Computed values

We ran HSE06+SOC on negative charge carriers (e⁻) in AgAlO2 [No. 194] and found that its Seebeck coefficient at 900 K (doping 1e+21 per cm³) is -74 μV/K.

When a Pt2Ge(10-11) [P-62m]/TaAs(001) [I4_1md] junction is calculated with r2SCAN+rVV10, the work of separation is 2.42 J/m² and the contact potential is 0.68 eV.

We ran r2SCAN+rVV10 on U3TiSb5 [P63/mcm] and found that its field gradient Vzz (Ti) is -4.19 ×10²¹ V/m², its field gradient's asymmetry (Ti) is 0.00, its quadrupole coupling size (Ti) is 25.0 MHz and its highest NQR line (Ti) is 5.36 MHz.

When K8I3Cl4 [C2/m] is calculated with r2SCAN+rVV10, the net magnetic moment is 0.00 μB per atom.

When rhombohedral GeTe is calculated with AM05, the isotropic shear modulus is 31.2 GPa, the isotropic Young's modulus is 73.9 GPa, the isotropic Poisson's ratio is 0.186, the elastic constant C11 is 101 GPa, the elastic constant C12 is 16.1 GPa and the elastic constant C13 is 22.1 GPa. Experiment gives it a shear modulus of 23.4 GPa (ultrasonic pulse-echo time of flight), a Young's modulus of 58.5 GPa (rhombohedral, ceramic, 300 K, derived from ultrasonic sound velocities) and a Poisson's ratio of 0.27 (resonant ultrasound spectroscopy at room temperature).

When Sc3GaS [No. 62] is calculated with DFT-r2SCAN, the quadrupole coupling size (S) is 0.805 MHz and the highest NQR line (S) is 0.410 MHz.

We ran DFT-r2SCAN on Ca2BiIrO6 [P21/c] and found that its states at Fermi level with spin-orbit coupling is 0.21 per eV per atom.

When Ni2AuAl [No. 123] is calculated with DFT-r2SCAN, the field gradient Vzz (Au) is 1.52 ×10²¹ V/m² and the field gradient's asymmetry (Au) is 0.00.

We ran r2SCAN+SOC on VPd5 [No. 65] and found that its magnetic anisotropy constant is 0.031 MJ/m³ and its magnetic anisotropy energy is 0.017 meV per magnetic atom.

When inverse spinel NiFe2O4 [No. 74] is calculated with AM05, the lattice constant a is 5.784 Å, the lattice constant b is 5.851 Å and the lattice constant c is 8.165 Å.

We ran r2SCAN+rVV10 on Rb2CuAuBr6 [No. 139] and found that its field gradient Vzz (Au) is 0.80 ×10²¹ V/m², its field gradient's asymmetry (Au) is 0.00, its quadrupole coupling size (Au) is 10.6 MHz and its highest NQR line (Au) is 5.28 MHz.

When ScMn4P2 [No. 136] is calculated with r2SCAN+SOC, the orbital moments (spins along c, Mn) is 0.020 μB and the orbital moments (spins along a, Mn) is 0.012 μB.

When Ag2HgSiTe3Se [No. 8] is calculated with r2SCAN+rVV10, the rms displacement at 298 K (Si, a) is 0.126 Å, the rms displacement at 298 K (Si, b) is 0.116 Å, the rms displacement at 298 K (Si, c) is 0.117 Å, the rms displacement at 298 K (Te, a) is 0.152 Å, the rms displacement at 298 K (Te, b) is 0.148 Å and the rms displacement at 298 K (Te, c) is 0.143 Å.

When Zr6CoPt2 [No. 38] is calculated with DFT-r2SCAN, the field gradient Vzz (Pt) is 25.5 ×10²¹ V/m² and the field gradient's asymmetry (Pt) is 0.92.

When FeCoIrGa [No. 216] is calculated with DFT-r2SCAN, the colour CIELAB (a*) is -5, the colour CIELAB (b*) is 5 and the colour CIELAB (C*) is 8.

When SrCoIrO6 [No. 149] is calculated with r2SCAN+U, the states at Fermi level with spin-orbit coupling is 0.20 per eV per atom.

When Na2Ni(SeO4)2·2H2O [No. 2] (300 K) is calculated with r2SCAN+U, the median speed (heat carriers along the best direction) is 2.2 km/s and the median lifetime (heat carriers along the best direction) is 4.1 ps.

We ran DFT-r2SCAN on Y8PtZn2 [No. 12] and found that its field gradient Vzz (Pt) is 6.06 ×10²¹ V/m² and its field gradient's asymmetry (Pt) is 0.71.

We ran r2SCAN+rVV10 on Ba3Ca2Sb3 [No. 193] and found that its nearest neighbours (Ba–Sb) is 3.38 Å and its nearest neighbours (Ca–Sb) is 3.49 Å.

We ran DFT-r2SCAN on NaSm2IrO6 [P21/c] and found that its quadrupole coupling size (Ir) is 564 MHz and its highest NQR line (Ir) is 284 MHz.

We ran DFT-r2SCAN on VMnRuGa [No. 99] and found that its spin wave stiffness is 847 meV Å² and its exchange stiffness is 13 pJ/m.

When Ni2O(SO4) [No. 12] (300 K) is calculated with r2SCAN+U, the heat capacity weighted anharmonic linewidth percent of frequency is 4.9.

We ran DFT-r2SCAN on BiP4O12 [No. 15] and found that its electron mass (at 9° from c) is 9.5 m_e, its electron mass (along b) is 36 m_e and its electron mass (at 9° from the normal to the bc plane) is 37 m_e.

We ran r2SCAN+rVV10 on a Ga2AsP(001) [P-4m2] [zincblende (100)]/GaP(100) [F-43m] junction, coincidence cell 2 and found that its work of separation is 2.58 J/m² and its interface dipole is -0.12 eV.

We ran DFT-r2SCAN on BaPt3Au2 [No. 191] and found that its field gradient Vzz (Pt) is 21.2 ×10²¹ V/m² and its field gradient's asymmetry (Pt) is 0.78.

We ran DFT-r2SCAN on the 197Au nuclear gamma resonance (NGR) spectrum of LaNi2Au [No. 51] and found that its quadrupole splitting (Au) is -2.64 mm/s, its field gradient Vzz (Au) is -24.7 ×10²¹ V/m² and its field gradient's asymmetry (Au) is 0.22.

We ran r2SCAN+rVV10 on a chemically disordered alloy of Cd0.75Mn0.25Se [No. 186] and found that its mixing energy is 3.8 meV/atom, its interaction parameter is 0.041 eV per shared site and its net spin moment is 0.00 μB/atom.

When the point defect C_{i} in silicon-nitrogen glass (42.9 at.% Si and 57.1 at.% N) (site-averaged) is calculated with DFT-HSE06 (remark: this method missed its lab check in oxides; a learned potential made the glass; only 3 of 6 sites gave a value), the vertical level above valence band (charge -2 to -3) is 4.70 eV and the vertical level below conduction band (charge -2 to -3) is -0.53 eV.

We ran r2SCAN+SOC on FeIrB [Fdd2] and found that its orbital moments (spins along a, Fe) is 0.074 μB, its orbital moments (spins along b, Fe) is 0.065 μB and its orbital moments (spins along b, Ir) is 0.025 μB.

When V5Fe [No. 65] is calculated with r2SCAN+SOC, the orbital moments (spins along a, Fe) is 0.024 μB and the orbital moments (spins along c, Fe) is 0.022 μB.

We ran DFT-HSE06 on interstitial H in half-Heusler ScNiBi [F-43m] (remark: further charges may be stable) and found that its transition level above valence band (+1/-1) is 0.10 eV and its transition level below conduction band (+1/-1) is 0.16 eV.

We ran DFT-r2SCAN on Ba2Ca3Mg2 [Cmmm] and found that its cohesive energy is 1.98 eV/atom, its states at Fermi level is 0.98 per eV per atom, its unenhanced Sommerfeld coefficient is 16.24 mJ/(mol K²) and its density is 2.46 g/cm³.